* ordered In$_{0.4}$Ga$_{0.6}$P (R3m): PBEsol energy of formation -0.29 eV per atom
* marcasite iron ditelluride: SevenNet-0 (machine-learned potential) energy of formation -0.22 eV per atom [experiment: formation enthalpy = -17.3 kcal/mol (ε, 298 K)]
* ScTaO$_4$ (scandium orthotantalate) (P$\bar{1}$): MACE-MPA-0 (machine-learned potential) energy of formation -3.34 eV per atom
* ordered Ba$_{0.75}$Ca$_{0.25}$ZrO$_3$ (P$\bar{4}$2m): LDA (remark: doubtful: it includes the strain energy of another functional's geometry) energy of formation -3.63 eV per atom
* Hf$_2$TiSe$_6$ (R$\bar{3}$): PET-OMat-S (machine-learned potential) (remark: doubtful: it includes the strain energy of another functional's geometry) energy of formation -1.23 eV per atom
* ordered InAs$_{0.5}$Sb$_{0.5}$ (P3m1): PBEsol energy of formation -0.10 eV per atom
* CaGa$_4$O$_7$ (C2/c): PBE energy of formation -2.08 eV per atom
* beta-disodium disulfide (P6$_3$/mmc): PET-MAD-S 1.6+D3(BJ) (machine-learned potential) energy of formation -1.12 eV per atom [experiment: formation enthalpy = -398 kJ/mol for Na2S2 (powder, 298.15 K, experimental value quoted from the National Bureau of Standards tables)]
* Zr$_2$PtCu (P4/mmm): PET-OMAD-S (machine-learned potential) (remark: doubtful: it relaxed to a cell whose proportions differ from the given one's by over 8%) energy of formation -0.53 eV per atom
* ordered GeS$_{0.125}$Se$_{0.625}$Te$_{0.25}$ (Pm): rev-vdW-DF2 energy of formation -0.21 eV per atom
* ordered Sr$_{0.5}$Ca$_{0.5}$PbTi$_2$O$_6$ (I4/mmm): r2SCAN energy of formation -2.97 eV per atom
* Al$_2$InB$_3$As$_6$ (Cm): r²SCAN+rVV10 (remark: doubtful: it includes the strain energy of another functional's geometry) energy of formation -0.01 eV per atom
* WGeSi (I4mm): revTPSS energy of formation -0.28 eV per atom
* 1T-TiSSe, 2D form, number of layers: 1: LDA energy of formation -1.26 eV per atom
* CeB$_6$ (cerium hexaboride) (Pm$\bar{3}$m): r2SCAN (remark: doubtful: it includes the strain energy of another functional's geometry) energy of formation -0.56 eV per atom [experiment: formation enthalpy = -81 kcal/mol (298 K)]
* Ga4PN3 (P3m1): PBEsol (remark: doubtful: it includes the strain energy of another functional's geometry) energy of formation -0.37 eV per atom
* AlIn3 (Pm-3m): PBE energy of formation 0.12 eV per atom
* CrWCN (Pmm2): r2SCAN energy of formation -0.23 eV per atom
* Na$_2$BiNbO$_6$ (Fm$\bar{3}$m): PBEsol energy of formation -1.81 eV per atom
* TiCrC$_2$ (R$\bar{3}$m): optB86b-vdW (remark: doubtful: it includes the strain energy of another functional's geometry) energy of formation -0.44 eV per atom
* alpha-TiNI (Pmmn): LDA (remark: doubtful: it includes the strain energy of another functional's geometry) energy of formation -1.55 eV per atom
* FeB-type titanium monosilicide (Pnma): PBEsol energy of formation -0.85 eV per atom [experiment: formation enthalpy = -39.2 kcal/mol (298 K)]
* InGa$_2$Al$_3$P$_6$ (Cm): optB88-vdW (remark: doubtful: it includes the strain energy of another functional's geometry) energy of formation -0.53 eV per atom
* ordered W$_{0.25}$Mo$_{0.75}$Te$_{0.5}$S$_{1.5}$ (Pm): PW91 (remark: doubtful: it includes the strain energy of another functional's geometry) energy of formation -0.71 eV per atom
* MoSeTe (Pnma): SevenNet-0 (machine-learned potential) (remark: doubtful: it includes the strain energy of another functional's geometry) energy of formation -0.43 eV per atom
* Fe4Ni (I4/mmm): PET-OMat-S (machine-learned potential) energy of formation 0.03 eV per atom
* L12 AlFe$_3$: MACE-MPA-0 (machine-learned potential) energy of formation -0.18 eV per atom [experiment: AlFe3 (Fm-3m): formation enthalpy = -78 kJ/mol (assessed experimental data)]
* luzonite-type In$_{0.25}$Ga$_{0.75}$N: PBE (remark: doubtful: it includes the strain energy of another functional's geometry) energy of formation -0.21 eV per atom
* Cu$_3$TaSe$_2$S$_2$ (Cmm2): PBE energy of formation -0.58 eV per atom
* MoFe$_2$B$_4$ (Immm): SevenNet-l3i5 (machine-learned potential) energy of formation -0.42 eV per atom
* ordered Hf$_{0.5}$Ti$_{0.5}$GeSi (F222): PET-OMat-S (machine-learned potential) energy of formation -0.43 eV per atom
* TiGeO$_4$ (Cmmm): PBEsol energy of formation -2.46 eV per atom